DFT results

Formula	Space group	System	Functional	Remark	Result	experimental value
TiNb4AlC2	P-6m2	-	WC	-	near-Fermi-level density of states (DOS, window half-width ≈ 0.2 eV) 0.812 states/eV per atom	-
discandium carbide	P-3m1, trigonal	-0.5% isotropic strain within the (0001) plane	HSE06	-	near-Fermi-level density of states (DOS, window half-width ≈ 0.2 eV) 0.522 states/eV per atom; average band velocity magnitude at EF 2.732 10⁵ m/s; strain energy 0.740 meV per atom; average in-plane normal stress (+ tensile, − compressive) -1.349 GPa	-
Lu5In	P4/mmm, tetragonal	-	r2SCAN	-	near-Fermi-level density of states (DOS, window half-width ≈ 0.2 eV) 1.207 states/eV per atom; isotropic shear modulus μ (Hill approximation) 25.40 GPa; polycrystalline Young's modulus (Hill) 65.04 GPa; elastic constant C11 84.61 GPa; elastic constant C12 21.89 GPa; elastic constant C13 41.69 GPa	-
cubic perovskite strontium ferrate(IV)	Pm-3m, cubic	+1.5% [001] uniaxial strain	r2SCAN+SOC	-	near-Fermi-level density of states (DOS, window half-width ≈ 0.2 eV) 0.167 states/eV per atom; maximum atom-resolved spin moment 3.366 μB; maximum absolute m_orb over all atomic sites 0.013 μB	unstrained SrFeO3 (cubic perovskite, Pm-3m): ordered moment = 2.96 μB (single crystal, for Fe, 2 K, single-crystal neutron diffraction)
Ta2WNb2C5	P3m1	-	PBEsol	-	near-Fermi-level density of states (DOS, window half-width ≈ 0.2 eV) 0.642 states/eV per atom; isotropic shear modulus μ (Hill approximation) 152.0 GPa; polycrystalline Young's modulus (Hill) 393.2 GPa; elastic constant C11 541.0 GPa; elastic constant C12 199.0 GPa; elastic constant C13 151.5 GPa	-
SrPbFeBiO6	F-43m	on the lattice of SrPbFeNbO6	LDA+SOC	-	near-Fermi-level density of states (DOS, window half-width ≈ 0.2 eV) 0.608 states/eV per atom; maximum atom-resolved spin moment 2.700 μB; maximum absolute m_orb over all atomic sites 0.098 μB	-
MoAl	Pm-3m	-	r2SCAN	-	near-Fermi-level density of states (DOS, window half-width ≈ 0.2 eV) 1.320 states/eV per atom; average band velocity magnitude at EF 4.535 10⁵ m/s	-
NiPdZn5	P4/mmm, tetragonal	-	mBEEF	-	near-Fermi-level density of states (DOS, window half-width ≈ 0.2 eV) 0.362 states/eV per atom	-
FeVF6	Fm-3m, cubic	cell parameters taken from FeNbF6	HLE17	doubtful: the cells may be in different spin or electronic states, so their differences needn't come from the stated change	near-Fermi-level density of states (DOS, window half-width ≈ 0.2 eV) 1.650 states/eV per atom; spin polarization P close to the Fermi level 24.25 %	-
NbMo4Si	Amm2, orthorhombic	uniaxial ε_[001] = +2%, ε⊥ = 0	BEEF-vdW	-	near-Fermi-level density of states (DOS, window half-width ≈ 0.2 eV) 0.867 states/eV per atom; strain energy 5.781 meV per atom; uniaxial stress σ (positive in tension) 6.284 GPa	-
Si3C	P-3m1, trigonal	+1% [11-20] uniaxial strain	r2SCAN	-	near-Fermi-level density of states (DOS, window half-width ≈ 0.2 eV) 0.148 states/eV per atom; strain energy 0.687 meV per atom; uniaxial stress σ (positive in tension) 1.683 GPa	-
V5Ge	Cmmm	-	PBEsol	-	near-Fermi-level density of states (DOS, window half-width ≈ 0.2 eV) 0.904 states/eV per atom; isotropic shear modulus μ (Hill approximation) 69.09 GPa; polycrystalline Young's modulus (Hill) 185.6 GPa; Poisson's ratio (Hill) 0.344; vL (polycrystal) 6.460 km/s; vt (polycrystal) 3.154 km/s	-
ordered CaMgAu2Al0.5Ga0.5	C222, orthorhombic	-4.5% isotropic strain within the (010) plane	HSE06	doubtful	near-Fermi-level density of states (DOS, window half-width ≈ 0.2 eV) 0.368 states/eV per atom	-
Hf3TaO	Pm-3m, cubic	+3% [110] uniaxial strain	r2SCAN+SOC	-	near-Fermi-level density of states (DOS, window half-width ≈ 0.2 eV) 0.455 states/eV per atom; strain energy 10.73 meV per atom; uniaxial stress σ (positive in tension) 6.500 GPa	-
LaZrCo2Si2	P-3m1, trigonal	-	vdW-DF2	-	near-Fermi-level density of states (DOS, window half-width ≈ 0.2 eV) 0.972 states/eV per atom	-
Si4C3Ge	Pmm2, orthorhombic	+1% isotropic strain within the (001) plane	r2SCAN	-	near-Fermi-level density of states (DOS, window half-width ≈ 0.2 eV) 0.092 states/eV per atom; average in-plane normal stress (+ tensile, − compressive) 2.982 GPa	-
Ti2ZrC	C2/m, monoclinic	-	r2SCAN	-	near-Fermi-level density of states (DOS, window half-width ≈ 0.2 eV) 0.870 states/eV per atom; direction-averaged Drude plasma frequency 3.561 eV; mean ρ0 × λ over crystal directions 12.56 10⁻¹⁶ Ω m²	-
BaFe2C2	I4/mmm, tetragonal	-	HSE06	-	near-Fermi-level density of states (DOS, window half-width ≈ 0.2 eV) 0.215 states/eV per atom	-
LiNiP	P4/nmm	on the lattice of RhNiP	revTPSS	-	near-Fermi-level density of states (DOS, window half-width ≈ 0.2 eV) 0.658 states/eV per atom	-
MgCuPd2	P4/mmm, tetragonal	cell parameters taken from MgPtPd2	PBEsol	-	near-Fermi-level density of states (DOS, window half-width ≈ 0.2 eV) 0.415 states/eV per atom; average band velocity magnitude at EF 6.428 10⁵ m/s	-
CaLaMg4	Imm2	on the lattice of CaLaIn4	vdW-DF2	-	near-Fermi-level density of states (DOS, window half-width ≈ 0.2 eV) 1.225 states/eV per atom	-
Mg4RhCu	P4/mmm, tetragonal	-	PBEsol	-	near-Fermi-level density of states (DOS, window half-width ≈ 0.2 eV) 0.286 states/eV per atom; isotropic shear modulus μ (Hill approximation) 38.19 GPa; polycrystalline Young's modulus (Hill) 95.69 GPa; elastic constant C11 109.7 GPa; elastic constant C12 68.04 GPa; elastic constant C13 48.42 GPa	-
Mn6N	P-31m, trigonal	-	HSE06	-	near-Fermi-level density of states (DOS, window half-width ≈ 0.2 eV) 0.623 states/eV per atom; isotropic shear modulus μ (Hill approximation) 144.2 GPa; polycrystalline Young's modulus (Hill) 379.9 GPa; elastic constant C11 522.3 GPa; elastic constant C12 225.7 GPa; elastic constant C13 278.6 GPa	-
NiPdSn	I4/mmm	-	PBEsol	-	near-Fermi-level density of states (DOS, window half-width ≈ 0.2 eV) 0.686 states/eV per atom	-
La2Rh4NiPdB2	I4/mmm, tetragonal	-1.5% [001] uniaxial strain	r2SCAN	-	near-Fermi-level density of states (DOS, window half-width ≈ 0.2 eV) 0.147 states/eV per atom; strain energy 2.349 meV per atom; uniaxial stress σ (positive in tension) -3.352 GPa	-
Sn2TiSe4Te2	C2/m	at 4.5 GPa	HSE06+D3(BJ)	-	near-Fermi-level density of states (DOS, window half-width ≈ 0.2 eV) 0.251 states/eV per atom	-
NaHfS2	R-3m, rhombohedral	-	PBEsol	-	near-Fermi-level density of states (DOS, window half-width ≈ 0.2 eV) 0.331 states/eV per atom; average band velocity magnitude at EF 6.099 10⁵ m/s; isotropic shear modulus μ (Hill approximation) 41.15 GPa; polycrystalline Young's modulus (Hill) 102.3 GPa; elastic constant C11 141.6 GPa; elastic constant C12 37.18 GPa	-
Co2FeAl	P4/mmm, tetragonal	-	LDA	-	near-Fermi-level density of states (DOS, window half-width ≈ 0.2 eV) 0.523 states/eV per atom; average band velocity magnitude at EF 3.426 10⁵ m/s; spin polarization P close to the Fermi level 1.00 %; maximum atom-resolved spin moment 2.552 μB	CoFe0.5Al0.5 (Pm-3m): ordered moment = 2.68 μB (film, 10 nm, for Fe, 300 K, XMCD sum rules)
Sc2CSb	P63/mmc, hexagonal	-	PBEsol	-	near-Fermi-level density of states (DOS, window half-width ≈ 0.2 eV) 0.280 states/eV per atom	-
V2Nb2CN	P3m1, trigonal	-	r2SCAN	-	near-Fermi-level density of states (DOS, window half-width ≈ 0.2 eV) 0.463 states/eV per atom	-
Ti2CSi MAX phase	-	+1.5% biaxial strain parallel to (0001), zero out-of-plane strain	HISS	-	near-Fermi-level density of states (DOS, window half-width ≈ 0.2 eV) 0.280 states/eV per atom; strain energy 7.971 meV per atom; average in-plane normal stress (+ tensile, − compressive) 6.491 GPa	-
YZn2Ge	Amm2, orthorhombic	-	r2SCAN	-	near-Fermi-level density of states (DOS, window half-width ≈ 0.2 eV) 0.327 states/eV per atom	-